First-principles data

Sb2S2Te (I4/mmm, #139) was studied in PBEsol, where its unit cell dimension a equals 4.461 Å, its c-axis length equals 12.36 Å, its ρ_calc equals 5.879 g cm⁻³, its nearest-neighbor distance averaged over all atoms equals 2.831 Å, its shortest Sb–X distance (X in the first shell) equals 2.647 Å and its d_max from Sb to its first coordination shell equals 2.647 Å.

α-lithium aluminum oxide (R-3m, #166) (+1.5% biaxial strain in the (0001) plane) was studied in PBEsol (remark: without LO-TO splitting), where its maximum zone-center phonon frequency (no LO-TO splitting) equals 696 cm-1.

Ba2TiZrO6 (P4/mmm) (at 3 GPa) was studied in rigid-ion Morse (force field), where its mean atomic volume equals 13.6 Å3/atom.

Within PBE, BiCsO2 (C2/c, #15) is found to have a lowest optical-branch frequency at the BZ center (negative for an imaginary mode) of 40.99 cm-1.

Within r2SCAN, ordered Ge1.5Si1.5N4 (Imm2, #44) (+2% biaxial strain in the (001) plane) is found to have a mean atomic volume of 9.3 Å3/atom.

Within PET-OMat-S (machine-learned potential), Zr8C3N5 (C2/m, #12) (C2/m order with 54% unlike pairs) (remark: without LO-TO splitting) is found to have a maximum zone-center phonon frequency (no LO-TO splitting) of 598 cm-1.

Within GW (G0W0 from PBE), AsSbSe2Te (R3m, #160) is found to have a theoretical direct gap E_g,dir of 0.458 eV.

Mg3SbBi (P3m1, #156) (-0.8% biaxial strain in the (0001) plane) was studied in MACE-MPA-0 (machine-learned potential) (remark: without LO-TO splitting), where its maximum zone-center phonon frequency (no LO-TO splitting) equals 225 cm-1.

ordered CdS0.5Te0.5 (Cm, #8) (+1% biaxial strain in the (010) plane) was studied in PET-OMAD-S+D3(BJ) (machine-learned potential), where its strain energy E_s equals 1.457 meV/atom and its average in-plane stress (tensile positive) equals 0.784 GPa.

Within PBEsol, LaYO3 (lanthanum yttrium oxide) (R-3c, #167) (at 3 GPa) is found to have a directionally averaged hole effective mass (harmonic mean) of 0.922 mₑ.

Within PBE, CdMg5O6 (C2/m, #12) (on the lattice of Mg5ZnO6) is found to have a nearest-neighbor distance averaged over all atoms of 2.064 Å and a mean bond length between the Cd site and its 6 nearest neighbours of 2.244 Å.

In8P3As5 (Pm) was studied in PET-OMat-S+D3(BJ) (machine-learned potential), where its G_H equals 26.86 GPa, its Hill-averaged Young's modulus equals 69.60 GPa, its ν (Hill average) equals 0.296, its Vickers hardness H_V from an empirical formula equals 4.055 GPa, its longitudinal sound speed in the polycrystalline material equals 4.201 km/s and its speed of sound (shear waves, polycrystal) equals 2.263 km/s.

V3Bi3N8 (Pm, #6) was studied in PET-OMat-S (machine-learned potential), where its B_0 equals 55 GPa.

Within PBE, AuNa5Sb2 (R-3m, #166) is found to have a mean atomic volume of 28.0 Å3/atom.

ScAlO3 (R3c) (-3.6% uniaxial strain along [0001]) was studied in rigid-ion Morse (force field), where its mean atomic volume equals 9.8 Å3/atom. In experiments on unstrained ScAlO3 (Pnma), the volume is 9.30 Å³/atom (293 K, diffraction).

Within PBE, ordered Sc0.5In0.5N (Cm, #8) is found to have a theoretical direct gap E_g,dir of 1.507 eV.